DFT results

Mg₂Ag₃Zn (R3̄m, rhombohedral) was studied in MACE-MPA-0 (machine-learned potential), where its atomic volume equals 18.9 Å³ per atom.
Within rSCAN, TiO2 (Pnma) is found to have an atomic volume of 16.7 Å³ per atom. Experiment gives TiO2 (P42/mnm) a volume of 10.41 Å³/atom (diffraction).
PtGe₂ (Cmce, orthorhombic) was studied in LDA, where its atomic volume equals 17.2 Å³ per atom. When PtGe2 (Pnnm) is measured, the volume is 17.39 Å³/atom (diffraction).
Within MACE-MPA-0 (machine-learned potential), SrPbTiSnO6 (Pmm2) is found to have an atomic volume of 13.4 Å³ per atom.
FeSbO₄ (F222, orthorhombic) (+0.8% biaxial strain parallel to (100)) was studied in PBE, where its atomic volume equals 13.0 Å³ per atom.
Within PBEsol, Li2H2SeO5 (P21) (-2.4% uniaxial strain along [001]) is found to have an atomic volume of 11.1 Å³ per atom. Experiment gives unstrained Li2H2SeO5 (P21) a volume of 11.30 Å³/atom (293 K, diffraction).
AgCuPtSn (F-43m) was studied in PBE, where its atomic volume equals 16.8 Å³ per atom.
Within PET-OMat-S (machine-learned potential), ScHfCo₂ (P4/mmm, tetragonal) (P4/mmm atomic arrangement with 33% mixed pairs) is found to have an atomic volume of 15.6 Å³ per atom.
Zr₂Ti₂CN₃ (R3̄m, rhombohedral) (+0.75% biaxial strain parallel to (0001)) was studied in PBEsol, where its atomic volume equals 10.8 Å³ per atom.
Ta (Im-3m) was studied in SevenNet-l3i5 (machine-learned potential), where its atomic volume equals 18.3 Å³ per atom. In the lab, it shows a volume of 18.01 Å³/atom (diffraction).
Within PBE, BaFe₂ZrO₆ (R3, rhombohedral) is found to have an atomic volume of 12.8 Å³ per atom.
Within MS2, Ti3CN2 (P-3m1) is found to have an atomic volume of 9.7 Å³ per atom.
AuCuNiSn (Pmn2₁, orthorhombic) (uniaxial strain ε = +0.5% along [001]) was studied in PET-OMat-S (machine-learned potential), where its atomic volume equals 15.4 Å³ per atom.
Zn2NBr (Pnma) (+1.2% biaxial strain in the (100) plane) was studied in PBE, where its atomic volume equals 19.1 Å³ per atom.
Within PET-MAD-S 1.6+D3(BJ) (machine-learned potential), Ti₂Sn₃S₁₀ (C2/m, monoclinic) is found to have an atomic volume of 21.6 Å³ per atom.
Mg₁₀GaAs (Amm2, orthorhombic) was studied in SevenNet-l3i5 (machine-learned potential) (remark: doubtful: it relaxed to a cell whose proportions differ from the given one's by over 8%), where its atomic volume equals 21.7 Å³ per atom.
NaAgHgTe₂ (P4̄m2, tetragonal) was studied in AM05, where its atomic volume equals 29.4 Å³ per atom.
Within PBEsol, GeSb2Te4 (I-4m2) is found to have an atomic volume of 30.7 Å³ per atom.
Within PET-OMat-S (machine-learned potential), Hf₃SnO₈ (Amm2, orthorhombic) is found to have an atomic volume of 11.5 Å³ per atom.
Within PET-OMat-S (machine-learned potential), Mg₃NH₃ (Pm3̄m, cubic) is found to have an atomic volume of 10.7 Å³ per atom.
Within PET-MAD-S 1.6+D3(BJ) (machine-learned potential), Ba₂YPaO₆ (Fm3̄m, cubic) (under 2.5 GPa) is found to have an atomic volume of 16.5 Å³ per atom.
Within PBEsol, HgZnSe₂ (P3m1, trigonal) is found to have an atomic volume of 25.6 Å³ per atom.
MgCdZn2O4 (P3m1) (P3m1 order with 10% unlike pairs) was studied in PBE, where its atomic volume equals 13.4 Å³ per atom.
LaCoMnSi₂ (I4̄m2, tetragonal) was studied in PBEsol, where its atomic volume equals 15.9 Å³ per atom.